Li5Sn7 (I4mm)
functional: PBE
V/N: 23 Å³ per atom

Al4TeSe2S (P3m1)
functional: PET-MAD-S 1.6+D3(BJ) (machine-learned potential)
V/N: 25 Å³ per atom

Li2BiSbS4 (Pmma), pressure: 1.5 GPa
functional: r2SCAN+rVV10
V/N: 20 Å³ per atom

ZrSiS (P4/nmm)
functional: revPBE
V/N: 17 Å³ per atom
experiment: volume = 16.86 Å³/atom (diffraction)

Cd3SSeTe (Imm2), (001) plane strained biaxially by -1%
functional: PET-OMAD-S (machine-learned potential)
V/N: 29 Å³ per atom

TaN (tantalum mononitride) (P63/mmc)
functional: PET-OMat-S (machine-learned potential)
V/N: 11 Å³ per atom
experiment: volume = 9.89 Å³/atom (diffraction)

Fe2PtNi (Cmmm), (010) plane strained biaxially by +3%
functional: PBEsol
V/N: 13 Å³ per atom

VNbO4 (P-421m)
functional: PBEsol
V/N: 11 Å³ per atom